Formula & Space group & Method & Result & measured \\
\hline
monoclinic SrGa2O4 & P21/c, #14 & hybrid DFT (HSE06) & calculated Eg^dir 4.93 eV; calculated fundamental gap including spin–orbit effects 4.93 eV & SrGa2O4 (phase not stated): optical gap = 4.7 eV (optical absorption) \\
orthorhombic GaPO4 & C2221, #20 & hybrid DFT (HSE06) & calculated Eg^dir 6.63 eV; calculated fundamental gap including spin–orbit effects 6.62 eV & GaPO4 (P3121): band gap = 7.1 eV \\
Zn2PN3 & Cmc21 & hybrid DFT (HSE06) & calculated Eg^dir 4.97 eV & - \\
rhombohedral Cs2HfTe3O12 & R-3m, #166 & hybrid DFT (HSE06) & calculated Eg^dir 3.86 eV; calculated fundamental gap including spin–orbit effects 3.39 eV & - \\
trigonal CaMg5As4 & P-3m1, #164 & hybrid DFT (HSE06) & calculated Eg^dir 1.99 eV & - \\
orthorhombic MgB2O4 & Pbcn, #60 & hybrid DFT (HSE06) & calculated Eg^dir 7.34 eV & - \\
orthorhombic In2AlN3 & Cmc21, #36 & hybrid DFT (HSE06) & calculated Eg^dir 2.06 eV; calculated fundamental gap including spin–orbit effects 2.06 eV & - \\
rhombohedral Ca2Pb3O8 & R-3m, #166 & hybrid DFT (HSE06) & calculated Eg^dir 2.31 eV & - \\
tetragonal HfSiO4 & I41/amd, #141 & hybrid DFT (HSE06) & calculated Eg^dir 7.63 eV; calculated fundamental gap including spin–orbit effects 7.24 eV & HfSiO4 (amorphous): band gap = 6.0 eV \\
BeSe & P63/mmc & hybrid DFT (HSE06) & calculated Eg^dir 3.27 eV; calculated fundamental gap including spin–orbit effects 1.04 eV & BeSe (adamantine, F-43m): band gap = 4.3 eV (300 K); BeSe (zincblende, F-43m): smallest direct gap = 5.5 eV (direct gap at zone centre) \\
monoclinic Ba2Bi2O5 & P21/c, #14 & hybrid DFT (HSE06) & calculated Eg^dir 3.00 eV; calculated fundamental gap including spin–orbit effects 2.81 eV & - \\
HfSi2O6 & C2/c & hybrid DFT (HSE06) & calculated Eg^dir 7.52 eV & - \\